Simulation summary

Compound, Symmetry, System, Method, Remark, Result, expt.
2H-AlP, -, -, HSE03, -, theoretical band gap 2.50 eV, "AlP (zincblende, F-43m): band gap = 2.43 eV (300 K, indirect)"
InSe, "R3m, #160", "two-dimensional crystal, 3-layer", DFT-LDA, doubtful, electron affinity 4.88 eV, "InSe (layered, R3m): electron affinity = 4.45 eV (few layers)"
fluorite-type SrCl₂, "Fm3̄m, #225", "neutral H interstitial (Hᵢ), supercell size: 24 atoms", GGA-PBEsol, -, net spin moment of the cell 1 μB; largest spin moment on one atom 0.796 μB, -
HfMoCo₂Si₂, "Pmn2₁, #31", -, SevenNet-l3i5 (machine-learned potential), -, energy of formation -0.74 eV per atom, -
Ta2NbC3, P-3m1, "neutral Nb-on-Ta antisite, 24-atom cell, from the pure elements", GGA-PBEsol, -, defect formation energy 0.05 eV, -
ScAl₅N₆, "C2/m, #12", "C substitutional on N (CN) (site 2 of 2), 1/18 substitution", HSEsol, -, theoretical widest gap near the Fermi level 2.746 eV; theoretical gap between filled and empty levels 0.000 eV; largest spin moment on one atom 0.279 μB, -
SrFI, "P4/nmm, #129", "two-dimensional crystal, layer number N = 1", r²SCAN+D4+SOC, -, ionization potential 6.79 eV, -
In₃GaSe₂S₂, "R3m, #160", "neutral antisite S on the Ga sublattice (SGa), biaxially strained by +2.4% in the (0001) plane (ordered-cell indices), supercell of 32 atoms, chemical potentials of the pure elements", PET-OMat-S+D3(BJ) (machine-learned potential), -, defect formation energy 1.40 eV, -
AlBN₂, "P3m1, #156", "(112̄0) facet, 8.6 Å thin film", r²SCAN+rVV10, -, ionization potential 5.36 eV, -
BiSbSeTe₂, "R3m, #160", "two-dimensional crystal, 3-layer", PBE+D3(BJ), doubtful, electron affinity 4.65 eV, -
α-Si₃N₄, "P31c, #159", "S substitutional on N (SN) (site 2 of 4), 1/16 substitution", HSE06+D3(BJ), -, theoretical widest gap near the Fermi level 4.240 eV; theoretical gap between filled and empty levels 0.000 eV; net spin moment of the cell 1 μB; largest spin moment on one atom 0.041 μB, "undoped Si3N4 (P31c): optical gap = 5.6 eV (powder, diffuse reflectance edge)"
L12 Fe3Pd, Pm-3m, "(111) surface, 8.6 Å film", GGA-PBE, -, mean distance to the nearest neighbour 2.594 Å; distance between the film's outermost nuclei 6.535 Å; shortest distance between two atoms 2.569 Å, -
SbGaSe₂Te, "Cm, #8", -, DFT-LDA, -, density of states within about 0.2 eV of the Fermi level 0.174 states/eV per atom, -
AlTaO4, C2/m, "(001) surface, 12.4 Å film", r²SCAN, -, ionization potential 7.16 eV, -
Sc₂AlN₃, "Immm, #71", "neutral Sc vacancy (VSc), 30-atom cell, chemical potentials of the pure elements", DFT-LDA, doubtful: it includes the strain energy of another functional's geometry, defect formation energy 9.66 eV, -
C15b ZrNi₅, -, "neutral antisite Ni on the Zr sublattice (NiZr), supercell size: 24 atoms", r²SCAN+rVV10, -, net spin moment of the cell 9.685 μB; largest spin moment on one atom 0.940 μB, -
NiAg3, P4/mmm, "(110) surface, 8.0 Å film", GGA-PBE, -, work function 4.46 eV, -
TiNiS₂, "Imm2, #44", -, GGA-PBEsol, -, lattice constant a 3.300 Å; lattice constant b 11.24 Å; lattice constant c 6.169 Å; density 4.954 g/cm³; mean distance to the nearest neighbour 2.283 Å; shortest distance between two atoms 2.192 Å, -
insoluble anhydrite (CaSO₄), -, "(001) facet, 10.5 Å thin film", HSE, -, theoretical band gap 7.19 eV, -
InAlNSb, "R3m, #160", "Si substitutional on N (SiN), 1/7 substitution", DFT-LDA, -, substitution energy 0.67 eV, -
Ta₅In₃, "Im3̄m, #229", -, PET-OMAD-S (machine-learned potential), -, volume 18.5 Å³ per atom, -
Ba₃CaRu₂O₉, "P3̄m1, #164", "neutral Ru vacancy (VRu), supercell size: 30 atoms", r²SCAN, -, density of states within about 0.4 eV of the Fermi level 0.619 states/eV per atom, -
In₃P₂As, "Imm2, #44", -, r²SCAN, -, theoretical smallest direct gap 0.679 eV, -
ZrGa₃, "I4/mmm, #139", "(100) facet, 5.9 Å thin film", GGA-PBEsol, doubtful: it includes the strain energy of another functional's geometry, surface energy 1.67 J/m², -